the Al3As2Sb(100) surface [Imm2] (film 6.2 angstroms in thickness) was studied in PBEsol, where its VBM depth below vacuum equals 5.22 eV. Within PBE, the (11-20) surface of hcp Re [P63/mmc] (8.3 Å film) is found to have a DOS near E_F (about ±0.2 eV) of 0.790 states/eV per atom. Within PBEsol, Heusler ZrCo2Sn [Fm-3m] is found to have a unit-cell edge length a of 6.202 Å, a crystal density of 9.126 g/cm^3, a mean nearest-neighbour distance of 2.686 Å and a minimum interatomic distance of 2.686 Å. In experiments on ZrCo2Sn (Fm-3m), a = 6.254 Å (Heusler) and the density is 8.99 g/cm³ (AlCu2Mn type, X-ray density). Within PBEsol, Ga substituting for Sn (next to 1 Ge and 3 Sn) in GeSn3 [P2/m] (16.7% Ga) is found to have a DOS near E_F (about ±0.4 eV) of 0.262 states/eV per atom. A neutral Si-site vacancy (V_Si) (site 1 of 2) in YSi2TaO8 [I-4m2] (36-site supercell) was studied in PBE, where its calculated widest DOS gap near the Fermi level E_F equals 1.939 eV and its calculated occupied-unoccupied gap equals 1.939 eV. A neutral O interstitial (O_i) in MgCu2-type CaAl2 (24-site supercell) was studied in PBE, where its DOS near E_F (about ±0.4 eV) equals 0.470 states/eV per atom. A neutral H interstitial (H_i) in fcc hafnium metal (27 atoms per supercell, pure elements as reference) was studied in PBE (remark: doubtful: it includes the strain energy of another functional's geometry), where its E_form equals -0.49 eV. Within PBE0@PBE, the (010) surface of Li4AlTaO6 [Amm2] (15.5 Å film) is found to have a VBM depth below vacuum of 6.77 eV. A sheet of WSSe [R3m] (2 layers) was studied in LDA, where its calculated bandgap energy equals 0.94 eV. Experiment gives WSSe (R3m) an optical gap of 1.77 eV (film, 1 layer, 295 K, micro-photoluminescence peak). Within PBE, the SiSn(11-20) surface [P6_3/mmc] (film 3.8 angstroms in thickness) is found to have a vacuum work function of 4.77 eV. Within PBE, FeCoNi2B2 [Fmm2] is found to have a unit-cell edge length a of 4.210 Å, a b of 7.193 Å, a cell length c of 7.048 Å, a crystal density of 7.899 g/cm^3, a mean nearest-neighbour distance of 2.132 Å and a minimum interatomic distance of 2.105 Å. The (11-20) surface of BeGePAs [R3m] (5.7 Å film) was studied in PBE, where its surface energy σ equals 0.79 J/m². Within MACE-MPA-0 (machine-learned potential), Ge2TeS [P4/mmm] is found to have a max. Γ phonon freq. (computed cell) of 137.4 cm-1. the TiAl2(010) surface [Cmmm] (film 6.0 angstroms in thickness) was studied in PBEsol, where its calculated bandgap energy equals 0.00 eV. the In3PSb2(11-20) surface [P3m1] (film 6.7 angstroms in thickness) was studied in PET-OMAD-S (machine-learned potential), where its surface energy σ equals 0.45 J/m². Within PBEsol+D3(BJ), the (100) surface of Ga2AlAs3 [Imm2] (10.2 Å film) (remark: doubtful: it includes the strain energy of another functional's geometry) is found to have a surface energy σ of 1.01 J/m².